{"formula": "Ag2GaAlO4", "sg": "C2/m, no. 12", "case": "on the lattice of Na2GaAlO4", "xc": "PBEsol", "remark": "doubtful", "hole effective mass (harmonic mean over directions) [m0]": 0.936}
{"formula": "Ba2HfZrO6", "sg": "P4/mmm, no. 123", "case": "+2.25% uniaxial strain along [001]", "xc": "HSE06@PBE", "theoretical bandgap [eV]": 5.09}
{"formula": "SnGe2Te3", "sg": "I4/mmm", "case": "at 4.5 GPa", "xc": "revPBE", "theoretical bandgap [eV]": 0.00}
{"formula": "β-quartz GeO2", "experiment": "GeO2 (P42/mnm): volume = 9.23 Å³/atom (diffraction)", "xc": "PBEsol", "mean atomic volume [Å³ per atom]": 16.4}
{"formula": "Au3In3N2Sb2", "sg": "P4mm, no. 99", "case": "at 2 GPa", "xc": "PBEsol", "D(E) averaged from about 0.2 eV below to about 0.2 eV above EF [states/eV per atom]": 0.412}
{"formula": "Sc2Se2Te", "sg": "I-4m2, no. 119", "case": "on the lattice of Y2Se2Te", "xc": "RPBE", "theoretical bandgap [eV]": 0.37}
{"formula": "KScAg4O4", "sg": "I-4m2, no. 119", "case": "at 20 GPa", "xc": "r²SCAN", "mean atomic volume [Å³ per atom]": 12.9}
{"formula": "Al2PSb", "sg": "R3m, no. 160", "case": "at 2 GPa", "xc": "PBEsol", "theoretical minimum direct band gap [eV]": 0.431}
{"formula": "Sn2CGe", "sg": "P-4m2, no. 115", "xc": "MACE-MPA-0 (machine-learned potential)", "C44 [GPa]": 34.03, "isotropic Poisson ratio (VRH)": 0.346, "theoretical Vickers hardness (Hv, empirical model) [GPa]": 4.029, "longitudinal wave velocity of the polycrystalline aggregate [km s⁻¹]": 4.340, "transverse acoustic velocity vT in polycrystalline form [km s⁻¹]": 2.107, "ΘD (elastic) [K]": 250.6}
{"formula": "TaNb3N4", "sg": "Pmm2", "xc": "PBEsol", "D(E) averaged from about 0.2 eV below to about 0.2 eV above EF [states/eV per atom]": 0.193}
{"formula": "NaLiCu2Se2", "sg": "P4mm", "case": "+3% uniaxial strain along [001]", "xc": "MACE-MPA-0 (machine-learned potential)", "strain energy per atom [meV atom⁻¹]": 0.845, "applied uniaxial stress (σ > 0 for tension) [GPa]": 0.437}
{"formula": "SiZrO4", "sg": "R-3m, no. 166", "experiment": "SiZrO4 (zircon, I41/amd): formation enthalpy = -2034.2 kJ/mol (298 K)", "xc": "PBEsol", "enthalpy of formation [eV per atom]": -2.57}
{"formula": "GaAlO3", "sg": "R-3, no. 148", "experiment": "GaAlO3 (alloy, R-3c): band gap = 6.45 eV (film, XPS energy-loss onset)", "xc": "GW (G₀W₀@PBE)", "theoretical minimum direct band gap [eV]": 6.013}
{"formula": "NaTa3O8", "sg": "Pmmn", "xc": "PBE", "remark": "doubtful: it includes the strain energy of another functional's geometry", "enthalpy of formation [eV per atom]": -2.84}
{"formula": "wurtzite InP", "experiment": "InP (F-43m): shear modulus = 34.3 GPa (isotropic average of measured elastic constants), Young's modulus = 86 GPa", "xc": "PBE", "arithmetic mean of the Voigt and Reuss shear moduli [GPa]": 31.10, "VRH Young's modulus [GPa]": 79.50, "C11 [GPa]": 104.7, "C12 [GPa]": 42.37, "C13 [GPa]": 30.68}
{"formula": "Mg2AsBr", "sg": "R3m", "case": "at 4 GPa", "xc": "GW (G₀W₀@PBEsol)", "theoretical bandgap [eV]": 0.88}
{"formula": "Cd2SSe", "sg": "R3m, no. 160", "xc": "PBEsol", "lowest q = 0 optical phonon frequency ν_opt (minus sign if imaginary) [cm-1]": 37.37}
{"formula": "MgCdSe2", "sg": "I-42d, no. 122", "xc": "PBEsol", "remark": "without LO-TO splitting", "highest optical phonon frequency at Γ [cm-1]": 289}
{"formula": "2H-WSe2", "case": "-3.6% biaxial strain in the (0001) plane", "xc": "optB88-vdW", "lowest q = 0 optical phonon frequency ν_opt (minus sign if imaginary) [cm-1]": 20.56}
{"formula": "LuAlO3", "sg": "I4/mcm", "xc": "SevenNet-l3i5 (machine-learned potential)", "mean atomic volume [Å³ per atom]": 10.0}
{"formula": "BiRuFe2O6", "sg": "R3, no. 146", "xc": "SevenNet-l3i5 (machine-learned potential)", "mean atomic volume [Å³ per atom]": 12.3}
{"formula": "BiSbSTe2", "case": "2D sheet, +4.5% biaxial strain in its plane", "xc": "r²SCAN", "strain energy per atom [meV atom⁻¹]": 30.53, "mean in-plane 2D stress (positive = tensile) [N/m]": 3.372}
{"formula": "In4GaAl2P7", "sg": "R3m, no. 160", "case": "+1.5% uniaxial strain along [11-20]", "xc": "PBE", "theoretical minimum direct band gap [eV]": 0.650}
{"formula": "Ge3Sn", "sg": "P-4m2, no. 115", "case": "+1% biaxial strain in the (100) plane", "xc": "GFN1-xTB (tight binding)", "mean atomic volume [Å³ per atom]": 26.3}